PBEsol+DMFT predicts that Mn3FeCo12 (Im-3m) (on the lattice of Mn3FeIr12) has a calculated electronic band gap of 0.00 eV.

In experiments on C14H8ClNO2 (P212121) at ambient pressure, the volume is 10.99 Å³/atom (294 K, diffraction). SCAN+rVV10 predicts that C14H8ClNO2 (P2_12_12_1, no. 19) (at 4.5 GPa) (remark: doubtful: the cell isn't fully relaxed) has an atomic volume of 8.5 Å³ per atom.

GGA-PBEsol predicts that SnO2 (P2_1/c, no. 14) has a frequency of the lowest Γ-point optical mode (negative values denote imaginary frequencies) of -144.1 cm⁻¹.

AM05 gives Ti2V2CN3 (Cmmm, no. 65) (+3.6% strain along [001], no Poisson relaxation) a density of states within about 0.2 eV of the Fermi energy of 0.496 states/eV per atom.

mBJ predicts that orthorhombic ZnGeN2 (Pna21) has a hole effective mass (harmonic mean over directions) of 0.638 m0.

HSE12s predicts that TaNbCo5Ni (P4/mmm, no. 123) has an atomic volume of 11.5 Å³ per atom.

GGA-PBEsol gives infinite-layer GdNiO2 (at 12 GPa) a magnetic moment of 1.72 Bohr magnetons per atom.

LDA predicts that CoMn3 (P4/nmm) has a magnetic moment of 0.00 Bohr magnetons per atom.